Computed values

Formula  Space group  Theory  Remark  Result  measured
ordered Sc1.5In0.5N  P6_3/mmc, no. 194  DFT (PBEsol)  doubtful  electronic DOS in a window of about ±0.4 eV centered on the Fermi energy 0.356 states/eV per atom  -
PbZrO3  Pbam  hybrid DFT (HSE06)  -  unit-cell parameter a 5.918 Å; b-axis length 11.79 Å; unit-cell parameter c 8.211 Å  a = 5.884, b = 11.787, c = 8.231 Å (100 K, diffraction, on the paper's own axes)
LaGa2Ge2  P-3m1, no. 164  DFT (PBEsol)  -  lowest q = 0 optical phonon frequency ν_opt (minus sign if imaginary) 73.70 cm-1  -
TaPt2  I4/mmm, no. 139  DFT (r2SCAN)  -  unit-cell parameter a 3.390 Å; unit-cell parameter c 8.435 Å; mass density 19.57 g/cm^3; average nearest-neighbor distance ⟨dNN⟩ 2.740 Å; shortest interatomic distance d_min 2.731 Å  -